Simulation summary

| crystal | space group | observed | theory | remark | volume [Å³/atom] |
|---|---|---|---|---|---|
| AlGa2PAs2 | Imm2 | - | DFT-PBE | - | 23 |
| HfZrO4 | P21 | - | MACE-MPA-0 (machine-learned potential) | - | 12 |
| Al2AsSb | Cm | - | DFT-PBEsol | - | 26 |
| SeS2 | C2 | - | PBE+D3(BJ) | doubtful | 24 |
| Sc2BiInTe6 | Pm | - | PBE+D3(BJ) | - | 30 |
| InGaAlAs3 | Imm2 | - | DFT-PBE | - | 25 |
| Al2NiCo | P4/mmm | - | DFT-PBE | - | 12 |
| TiZrBa2O6 | Fm-3m | - | DFT (LDA) | - | 13 |
| hexagonal La2O3 | - | La2O3 (Ia-3): volume = 18.62 Å³/atom (diffraction) | PET-OMat-S (machine-learned potential) | - | 17 |
| BAl2N3 | Cm | - | DFT-PBE | - | 9 |
| Fe | Fm-3m | volume = 11.58 Å³/atom (diffraction) | EAM (force field) | - | 12 |
| Nb | Im-3m | volume = 17.98 Å³/atom (diffraction) | DFT-PBE | - | 18 |
| Pt2CoFe | P4mm | - | PET-OMat-S (machine-learned potential) | - | 14 |
| ordered CdSe0.5Te0.5 | P3m1 | - | revPBE | - | 35 |
| PbSiC2 | P3m1 | - | PET-MAD-S 1.6+D3(BJ) (machine-learned potential) | - | 14 |
| CsCl-type FeTi | - | volume = 13.18 Å³/atom (diffraction) | PET-OMat-S (machine-learned potential) | - | 13 |